[PBEsol] cubic calcium zirconium tin oxide Ca2ZrSnO6 [Fm-3m, #225]: formation enthalpy = -2.74 eV atom⁻¹
[SevenNet-l3i5 (machine-learned potential)] rhombohedral intermetallic Ag3Co3Sn2 [R3m, #160]: formation enthalpy = 0.17 eV atom⁻¹
[MACE-MPA-0 (machine-learned potential)] tetragonal ordered Ti3Ga0.5Al0.5C [P4/mmm, #123]: formation enthalpy = -0.64 eV atom⁻¹
[PBE+D3(BJ)] hexagonal magnesium niobium telluride Mg2NbTe2 [P63/mmc, #194]: formation enthalpy = 0.31 eV atom⁻¹
[MACE-MPA-0 (machine-learned potential)] tetragonal cerium hafnium oxide Ce3HfO8 [P4/mmm, #123]: formation enthalpy = -3.60 eV atom⁻¹
[TPSS] monoclinic scandium indium aluminum nitride Sc2InAl3N6 [Cm, #8] (remark: doubtful: it includes the strain energy of another functional's geometry): formation enthalpy = -1.18 eV atom⁻¹
[rev-vdW-DF2] Sn4Si4C5Ge3 [P3m1]: formation enthalpy = 0.35 eV atom⁻¹
[PBE] trigonal ordered Cd0.25Zn0.75Se0.25Te0.75 [P3m1, #156]: formation enthalpy = -0.49 eV atom⁻¹
[MACE-MPA-0 (machine-learned potential)] Ba3ZrPb2O9 [P-3m1]: formation enthalpy = -2.36 eV atom⁻¹
[PET-OMat-S (machine-learned potential)] orthorhombic hafnium zirconium niobium nitride Hf2ZrNbN4 [Cmmm, #65]: formation enthalpy = -1.61 eV atom⁻¹
[PBEsol] hexagonal intermetallic CoCu [P-6m2, #187]: formation enthalpy = 0.16 eV atom⁻¹
[PET-MAD-S 1.6 (machine-learned potential)] Y2Sc4InN7 [R3m]: formation enthalpy = -1.80 eV atom⁻¹
[LAK] hexagonal Laves phase YOs2 (remark: doubtful: it includes the strain energy of another functional's geometry): formation enthalpy = -0.40 eV atom⁻¹; vs experimental value: formation enthalpy = -74.4 kJ/mol (powder, direct synthesis calorimetry at 1473 K)
[PBEsol] monoclinic ordered Mg0.25Cd0.5Zn0.25Te [Pm, #6]: formation enthalpy = -0.48 eV atom⁻¹
[revPBE] RuAg [P4/mmm]: formation enthalpy = 0.65 eV atom⁻¹
[rSCAN] tetragonal chromium tantalum carbide CrTaC2 [P4/mmm, #123]: formation enthalpy = -0.35 eV atom⁻¹